[DFT (LDA)] yttrium aluminum oxide Y₃AlO₆ [R3̄], 9 GPa (remark: doubtful: it includes the strain energy of another functional's geometry): enthalpy difference with respect to the R3 structure = -56.76 meV/atom
[DFT (r2SCAN)] Cs₂PtIClBr₂ [Pm]: incompressibility = 9 GPa
[DFT (PBEsol)] barium fluoride BaF₂ [P6₃/mmc], 4 GPa: volume = 15.4 A^3/atom; vs experimental value: BaF2 (Fm-3m) at ambient pressure: volume = 19.86 Å³/atom (diffraction)
[DFT (PBEsol)] arsenopyrite-type RhSb₂, uniaxially strained by -1.2% along [100]: volume = 21.5 A^3/atom; vs experimental value: unstrained RhSb2 (P21/c): volume = 21.58 Å³/atom (diffraction)
[DFT (PBEsol)] lanthanum zinc oxide La₃ZnO [Pm3̄m]: electronic DOS in a window of about ±0.2 eV centered on the Fermi energy = 0.697 states/eV per atom
[PET-OMat-S (machine-learned potential)] intermetallic VRu₃ [I4/mmm]: formation energy per atom = -0.05 eV atom⁻¹
[MS0] chalcopyrite-type CuPN₂: median optical excitation energy = 8.278 eV
[DFT (r2SCAN)] barium nickel oxide BaNiO₃ [P6₃mc], -1% equibiaxial strain in (101̄0): reciprocal of the direction-averaged inverse hole effective mass = 2.047 m0
[DFT (r2SCAN)] barium magnesium tin oxide BaMgSn₂O₆ [R3]: CBM effective mass = 0.31 m0
[DFT (PBEsol)] ZrPt8 [I4/mmm]: formation energy per atom = -0.51 eV atom⁻¹
[PET-OMat-S (machine-learned potential)] tantalum chromium carbide Ta₄Cr₂C₃ [P3m1]: incompressibility = 227 GPa
[rev-vdW-DF2] CO2 [Pa-3], at 1 GPa: CBM effective mass = 0.74 m0
[HLE17] BaPbHgO₂Br₂ [Cm]: theoretical bandgap = 3.49 eV
[MS-PBEl] intermetallic La₂Pd₄GaAl₃ [P4̄m2], uniaxial [001] strain of -3.6%, laterally clamped (remark: doubtful): strain energy per atom = 11.36 meV/atom
[DFT (r2SCAN)] intermetallic USn₃ [P4/mmm], +1.5% equibiaxial strain in (110): magnetic moment per atom = 0.00 μB/atom
[DFT (PBEsol)] lutetium copper cobalt phosphide LuCuCoP₂ [I4̄m2] (remark: doubtful): real part of the complex refractive index at 589 nm = 2.983
[DFT (PBEsol)] IrF4 [Fdd2], at 5 GPa: volume = 11.7 A^3/atom
[hybrid DFT (HSE06)] magnesium titanium carbide MgTi₃C [Pm3̄m], using the MgZr₃C cell parameters: electronic DOS in a window of about ±0.2 eV centered on the Fermi energy = 0.529 states/eV per atom
[DFT (r2SCAN)] platinum boride Pt₂B [Pnnm], 8 GPa: longest Pt bond length in the first coordination shell = 2.150 Å, ΔV/V_0 = -3.005 %
[DFT (PBEsol)] intermetallic Cr₂NiSn₃ [Cmmm]: min. optical phonon freq. at Γ (imag. as negative) = 74.00 cm-1
[r2SCAN+D3(BJ)] Al₂SeS [P3̄m1]: volume = 23.2 A^3/atom
[MACE-MPA-0 (machine-learned potential)] magnesium zinc tin oxide Mg₂ZnSn₃O₆ [Cm]: arithmetic mean of the Voigt and Reuss shear moduli = 23.80 GPa, modulus of elasticity (Hill average) = 64.66 GPa, VRH Poisson's ratio = 0.358, isotropic aggregate V_P = 4.858 km s⁻¹, speed of sound (shear waves, polycrystal) = 2.282 km s⁻¹, θ_D from the mean sound velocity = 296.6 K
[MACE-MPA-0 (machine-learned potential)] K3Na2AuO2Te [P-4m2], -1% biaxial strain in the (001) plane: volume = 27.1 A^3/atom
[MACE-MPA-0 (machine-learned potential)] strontium copper oxide SrCu₂O₃ [Cmmm], uniaxially strained by -3% along [001]: volume = 13.3 A^3/atom